First-principles data

| formula | space group | case | theory | result | observed |
|---|---|---|---|---|---|
| SnGeCO | R3m, No. 160 | - | PBEsol | lattice parameter a 3.680 Å; c lattice constant 14.94 Å; mass density 6.239 g/cm3; mean NN distance 2.074 Å | - |
| SiGe2P4 | P21/m | - | PET-MAD-S 1.6 (machine-learned potential) | wavenumber of the lowest-lying optical phonon at the Brillouin zone centre (negative if imaginary) -118.6 cm-1 | - |
| Co6HfZr2Si6 | C2/m, No. 12 | +1.6% biaxial strain in the (001) plane, other dimensions held | AM05 | computed electronic band gap 0.00 eV | - |
| NbWGeSi3 | Cm, No. 8 | - | MACE-MPA-0 (machine-learned potential) | wavenumber of the lowest-lying optical phonon at the Brillouin zone centre (negative if imaginary) 138.0 cm-1 | - |
| ZnIn2Se4 | I-42m, No. 121 | on the lattice of CdIn2Se4 | PBE | computed electronic band gap 0.80 eV | ZnIn2Se4 (I-42m): band gap 2.0 eV (film, 295 K, optical absorption) |
| ordered ZnS0.5Se0.5 | P3m1, No. 156 | - | MACE-MPA-0 (machine-learned potential) | V/N 22.0 Å³/atom | - |
| W3VS8 | Pmm2 | +1.6% uniaxial strain along [100] | PBE+D3(BJ) | V/N 17.3 Å³/atom | - |
| Pd2CuPb | P-6m2, No. 187 | at 4 GPa | r2SCAN | V/N 17.1 Å³/atom | - |